[the study of adsorption in BEEF-vdW (on RPBE's structures)] trigonal Ti9C4O2(10-14) surface in P-3c1: σ_BEEF-vdW(ΔE_ads(H)) = 0.10 eV
[r2SCAN] Ca2AgSi3 in Fmmm: volume per atom = 21.5 Å³ per atom [experiment: volume = 21.55 Å³/atom (diffraction)]
[r2SCAN] Ca3Sc2Hf5N10 in C2/m: D_calc = 8.38 g/cc, E_coh per atom = 6.61 eV atom⁻¹, N(E_F) = 0.132 per eV per atom
[r2SCAN] Mg3Se2S in C2: ion-clamped dielectric constant (r²SCAN) = 4.10
[the study of a defect (r²SCAN, against HSE06's band edges)] Na2Nb2MoO6 in C2221, interstitial H: defect formation energy (DFE) with E_F at the center of the band gap, under defect-favoring growth conditions = 2.58 eV
[r2SCAN] orthorhombic ordered In0.5Al0.5Cl2 in P212121: self-trapped hole level depth = 2.41 eV, self-trapped hole (STH) binding energy = 1.01 eV
[r2SCAN] tetragonal Mg3Gd2Si3O12 in I41/acd: volume per atom = 10.8 Å³ per atom
[r2SCAN] monoclinic W11Ti9N20 in Pm: D_calc = 11.53 g/cc, E_coh per atom = 6.74 eV atom⁻¹, N(E_F) = 0.125 per eV per atom
[r2SCAN] hexagonal Zr4RbO2N3 in P63/mmc: D_calc = 6.56 g/cc, decomposition energy (negative if stable) = 77 meV per atom, E_coh per atom = 6.57 eV atom⁻¹, N(E_F) = 0.25 per eV per atom
[r2SCAN] trigonal AlCu8 in P-31m: formation enthalpy = -0.04 eV atom⁻¹
[r²SCAN+rVV10] BaSr4Te5 in I4/mmm: volume per atom = 38.4 Å³ per atom
[r2SCAN] Gd15TiO24 in C2: volume per atom = 15.4 Å³ per atom